Formula; Theory; Result; observed
GeAs2-type SiP2; r²SCAN; total magnetic moment per atom 0.00 μB per atom; -
geikielite (TiMgO3); r²SCAN; bulk elastic modulus 179 GPa; bulk modulus 161 GPa (single crystal, high-pressure single-crystal X-ray diffraction)